Computed values

MACE-MPA-0 (machine-learned potential) predicts that Pd6Ga8Al in R-3, #148 has a volume of 16.6 Å³ per atom.

DFT-r2SCAN gives K2NaZnF6 in Fm-3m a volume of 14.1 Å³ per atom.

DFT-HSE06 gives AgPbSeF in P4/nmm, #129 a volume of 20.4 Å³ per atom.

DFT-r2SCAN gives Cd2SnO4 in C2/m, #12 a volume of 13.3 Å³ per atom. Experiment gives Cd2SnO4 (Pbam) a volume of 12.51 Å³/atom (diffraction).

Stillinger-Weber (force field) predicts that Hg5Se2Te3 in I-4m2 has a volume of 31.4 Å³ per atom.

DFT-PBEsol gives Hf6CN5 in C2/m, #12 a volume of 11.5 Å³ per atom.

PET-MAD-S 1.6 (machine-learned potential) predicts that CsAuClF2 in C2/m, #12 has a volume of 27.0 Å³ per atom.

DFT-PBEsol gives Ni5CuAl4 in P4/mmm, #123 a volume of 11.5 Å³ per atom.